Calculated properties

Crystal & Symmetry & Case & measured & Theory & Remark & Result \\
\hline
half-Heusler yttrium platinum antimonide & - & +1% biaxial strain in the (001) plane & - & r2SCAN+SOC & - & strain energy per atom 2.811 meV/atom; average of the two in-plane principal stresses (tension taken as positive) 1.870 GPa \\
body-centered cubic titanium & - & - & volume 17.68 Å³/atom (298 K, diffraction) & DFT-PBE & - & volume per atom 17.3 Å³/atom \\
GeGa4Te7 & P-3m1 & - & - & DFT-HSE06 & - & theoretical E$_{g}$ 0.00 eV \\
rock-salt yttrium monosulfide & Fm$\bar{3}$m & - & C44 30 GPa, melting point 2333 K (quoted from Samsonov's handbook), Poisson's ratio 0.284 (single crystal, isotropic average of ultrasonic single-crystal elastic constants), longitudinal speed of sound 5.794 km/s (single crystal, isotropic average of ultrasonic single-crystal elastic constants), transverse speed of sound 3.181 km/s (single crystal, isotropic average of ultrasonic single-crystal elastic constants), Debye temperature 358 K (single crystal, calorimetric, low-temperature specific heat) & DFT-PBEsol & - & elastic constant C$_{44}$ 23.61 GPa; melting point 2551 K; Hill-averaged Poisson ratio 0.302; longitudinal wave speed c$_{L}$ in a polycrystal 5.815 km/s; transverse acoustic velocity v$_{T}$ in polycrystalline form 3.096 km/s; Debye temperature from elastic wave velocities 377.3 K \\
orthorhombic tridymite (silica) & C222$_{1}$ & +2% biaxial strain in the (001) plane, other dimensions held & unstrained SiO2 (rutile (stishovite), P42/mnm): highest zone-centre phonon 967 cm⁻¹ (Raman scattering) & BKS (force field) & without LO-TO splitting & top zone-centre optical mode 1268 cm-1 \\
Mn$_{2}$FeV$_{2}$O$_{8}$ & Cmce & - & - & PBE+U & - & magnetization M 0.00 μ_B/atom \\
orthorhombic dinickel germanide & - & - & - & WC & - & average DOS within approximately ±0.4 eV of the Fermi level 0.487 states/eV per atom \\
Sn$_{6}$C$_{5}$Ge & Cm & - & - & revTPSS & doubtful: it includes the strain energy of another functional's geometry & formation energy 0.67 eV per atom \\